First-principles data

Compound	Symmetry	Case	Theory	Remark	Result	lab value
MnBi₂Se₂Te₂	R3̄m	two-dimensional crystal, 1L	PBE+D3(BJ)	-	VBM depth below vacuum 4.67 eV	-
ordered Hf₀.₅Ti₀.₅O₂	P2₁	neutral vacancy on the Ti sublattice (V_Ti), 24-atom cell, μ_i = μ_i(pure element)	DFT (LDA)	doubtful: it includes the strain energy of another functional's geometry	formation energy E_f 15.44 eV	-
GaAlO₃	Cm	N at the O position (N_O) (next to 1 Al and 2 Ga), sublattice concentration 1/18	DFT-PBE	-	unit-cell parameter a 12.34 angstrom; lattice constant b 3.020 angstrom; unit-cell edge length c 5.740 angstrom; ⟨d⟩ from the doped site to its 3 NNs 1.883 angstrom; relative change in volume per atom 0.768 %	-
ScCdInO₄	R3m	(112̄0) facet, d_slab = 5.1 Å	DFT-PBE	-	calculated electronic band gap 1.51 eV	-
InGaPAs	P3m1	Ge substituting for In, 1 in 9	PBEsol+D3(BJ)	doubtful: it includes the strain energy of another functional's geometry	ΔE_sub 0.86 eV	-
ZrSnS₂Se₂	P3m1	In at the Sn position (In_Sn), sublattice concentration 1/4	PBE+D3(BJ)	doubtful	net spin magnetization integrated over the cell 0.001 μB; largest local magnetic moment (spin contribution) 0.001 μB	-
brannerite-type CdV₂O₆	C2/m	-	LDA+U	-	calculated electronic band gap 2.16 eV	-
β-SnTe	-	(001) facet, d_slab = 9.4 Å	DFT-PBEsol	-	VBM depth below vacuum 4.12 eV	-
MgZnSn2O6	R3	-	HSE06@PBE	-	calculated electronic band gap 3.51 eV	-
W₄Ag	I4/mmm	-	DFT-PBEsol	-	unit-cell parameter a 3.224 angstrom; unit-cell edge length c 15.38 angstrom; crystal density 17.52 g/cm3; average nearest-neighbor distance 2.698 angstrom; separation of the closest pair of atoms 2.671 angstrom	-
Hf5Ga3	P63/mcm	neutral Hf vacancy (15-fold site), 32-atom cell	LAK	doubtful: the average over energy may be far from the value at the Fermi level itself, and can even change the other way	density of electronic states g(E) within roughly 0.4 eV on either side of the Fermi level 0.659 states/eV per atom	-
InAlPSb	R3m	S substituting for P, 14.3% S	DFT-r2SCAN	-	calculated widest DOS gap near the Fermi level E_F 0.342 eV; calculated E_LUMO − E_HOMO 0.000 eV	-
InGaSe2	R3m	sheet, 3 layers	DFT-HSE06	doubtful	VBM depth below vacuum 6.01 eV	-
ordered W₀.₅Mo₀.₅S₀.₅Se₁.₅	P3m1	neutral vacancy on the Se sublattice (V_Se) (site 2 of 3), 24-atom supercell	PBE+D3(BJ)	-	average outward breathing displacement of the defect's nearest neighbours -0.077 angstrom; maximum atomic displacement in the host lattice 0.097 angstrom	-
alpha-Ti	-	(112̄0) facet, d_slab = 7.3 Å	DFT-PBE	-	electron work function 3.20 eV	Ti (P63/mmc): work function 4.16 eV (mean of literature values)
PtTe₂	P3̄m1	neutral H at an interstitial site (Hᵢ), 27-atom supercell	rev-vdW-DF2	-	density of electronic states g(E) within roughly 0.4 eV on either side of the Fermi level 0.389 states/eV per atom	-
ZrOSe	P213	(001) surface, 11.6 Å film	HSE03	-	VBM depth below vacuum 4.87 eV	-
ordered Bi₂S₀.₅Se₂.₅	C2/m	-	PBE+D3(BJ)	-	average spacing between adjacent layers 9.431 angstrom	-
Ta₃Al₅	Pmmm	Sn at the Al position (Sn_Al) (site 1 of 4), doped with 10% tin	DFT (LDA)	-	density of electronic states g(E) within roughly 0.4 eV on either side of the Fermi level 0.538 states/eV per atom	-
Cd₂ZnTe₃	I4̄m2	(100) facet, d_slab = 9.0 Å	DFT-HSE06	-	calculated electronic band gap 2.35 eV	-
L10 FePt	-	-	DFT-PBEsol	-	V/N 13.4 A^3/atom	volume 13.70 Å³/atom (diffraction)
LiPd2Cu	Fm-3m	(110) surface, 10.6 Å film	DFT (LDA)	-	electron work function 4.92 eV	-
CrOCl	-	two-dimensional crystal	DFT-HSE06	-	largest local magnetic moment (spin contribution) 2.497 μB	-
hexagonal BaVSe₃	-	-	DFT-HSE06	-	calculated electronic band gap 0.00 eV	-